Simulation summary

In experiments on unstrained SiP2O7 (P21/c), the volume is 10.88 Å³/atom (diffraction). revTPSS predicts that hexagonal silicon pyrophosphate (SiP₂O₇) (space group P6₃/m, No. 176) ((0001) biaxial strain, ε = +1%) has a cell volume per atom of 12.0 Å3/atom. Experimentally, CuF2 (P21/c) has a volume of 11.45 Å³/atom (diffraction). PBEsol predicts that cubic copper(II) fluoride (CuF₂) (space group Pa3̄, No. 205) has a cell volume per atom of 10.2 Å3/atom. SevenNet-0 (machine-learned potential) gives AlAgF6 (space group R-3) (remark: without LO-TO splitting) an ω_max(Γ) of 566 cm^-1. rVV10 gives trigonal BiSb₅Te₉ (space group P3m1, No. 156) (in the InSb₅Te₉ lattice) an elastic stiffness coefficient c44 of 31.85 GPa and an isotropic Poisson ratio (VRH) of 0.263. r2SCAN predicts that tetragonal rubidium tellurate (Rb₂TeO₄) (space group I4/mmm, No. 139) has an electron effective mass of 0.70 m0. rev-vdW-DF2 gives tetragonal CoIrNi₄Zn₂C₂ (space group I4/mmm, No. 139) a DOS within ~0.2 eV of E_F of 0.635 states/eV per atom. r2SCAN predicts that spinel Co3Se4 (space group Fd-3m) has a DOS within ~0.4 eV of E_F of 0.717 states/eV per atom, a G_VRH of 39.84 GPa, a Hill-averaged Young's modulus of 107.2 GPa, an elastic stiffness coefficient c11 of 156.7 GPa, an elastic stiffness coefficient c12 of 93.98 GPa and an elastic stiffness coefficient c44 of 46.76 GPa. HSE06 gives tetragonal Ta₄Pt₅Pd (space group P4/mmm, No. 123) (+4.5% axial strain in the [100] direction) a cell volume per atom of 16.2 Å3/atom. In experiments on CaWO4 (I41/a), the refractive index is 1.918 (scheelite, at 589 nm). HSE06 gives tetragonal calcium tungstate an optical absorption threshold at 10 per micron of 6.005 eV, a R at 589 nm of 11.26 %, a RI at 589 nm of 2.010, a 589 nm extinction coefficient of 0.000, a RI at 193 nm of 2.966 and a 193 nm extinction coefficient of 1.000. PBEsol predicts that LaCoSn (space group P4/nmm) has a theoretical density of 7.617 g cm⁻³, an average nearest-neighbor distance of 2.747 angstrom, an a of 4.446 angstrom, a c-axis lattice parameter of 6.981 angstrom and a ⟨d_NN⟩ (Sn site, 4-fold coordination) of 2.595 angstrom. r2SCAN predicts that delafossite SmCuO₂ has a DOS within ~0.2 eV of E_F of 1.225 states/eV per atom, an average band velocity magnitude at E_F of 0.463 10⁵ m/s, a spin polarization near the Fermi level of 100 % and a maximum local spin moment of 4.917 μ_B. r²SCAN-L gives Zr2W3TiC6 (space group P4mm) a theoretical band gap of 0.00 eV. r²SCAN+rVV10 predicts that monoclinic ZrNbSe₄ (space group P2/m, No. 10) (-1.5% axial strain in the [001] direction) has a longest Zr bond length in the first coordination shell of 2.673 angstrom and a mean lateral strain ε_lat of 0.300 %. r²SCAN+D3(BJ) predicts that trigonal Mo₄S₅Se₂Te (space group P3m1, No. 156) has an a of 3.245 angstrom, a c-axis lattice parameter of 25.44 angstrom, a theoretical density of 5.938 g cm⁻³ and an average nearest-neighbor distance of 2.462 angstrom. MACE-MPA-0 (machine-learned potential) gives orthorhombic Zr₂ScNi₃ (space group Immm, No. 71) a bulk modulus K of 108 GPa. Measurements on Sn (α (gray tin)) find a band gap of 0.0 eV. PBEsol gives cubic tin (Sn) (space group Pm3̄m, No. 221) a theoretical band gap of 0.00 eV. evGW0@r²SCAN gives monoclinic Na₂Se₅ (space group C2/m, No. 12) (+2.25% shear deformation between [001] and [010]) an optical absorption threshold at 10 per micron of 2.134 eV, a R at 589 nm of 35.33 %, a RI at 589 nm of 3.879, a 589 nm extinction coefficient of 0.430, a RI at 193 nm of 1.467 and a 193 nm extinction coefficient of 1.480. r2SCAN predicts that orthorhombic CuAsTe (space group Pbcn, No. 60) has a theoretical density of 5.952 g cm⁻³, an average nearest-neighbor distance of 2.413 angstrom, an a of 12.36 angstrom, a unit cell dimension b of 7.069 angstrom, a c-axis lattice parameter of 20.39 angstrom and a ⟨d_NN⟩ (Te site, 4-fold coordination) of 2.571 angstrom. PET-MAD-S 1.6 (machine-learned potential) predicts that CsCl-type HfRu (-1.5% axial strain in the [111] direction) (remark: without LO-TO splitting) has an ω_max(Γ) of 166 cm^-1. r2SCAN predicts that orthorhombic CaMg₂MnSe₄ (space group Fmmm, No. 69) has a magnetization M of 0.00 Bohr magnetons per atom. HSE06 predicts that tetragonal SrRhAg₂F₈ (space group I4̄m2, No. 119) (P = 8 GPa) has a theoretical band gap of 0.00 eV. HSE06 predicts that orthorhombic MoNi₃ (space group Pmmn, No. 59) (biaxially strained by +2.4% in the (001) plane, cell otherwise fixed) has a theoretical band gap of 0.00 eV. PBEsol predicts that rhombohedral Mg₄Zn₃O₇ (space group R3̄m, No. 166) (P = 8 GPa) has an electron effective mass of 0.34 m0. HISS gives TaCo4Si5 (space group P4/mmm) a theoretical band gap of 0.00 eV.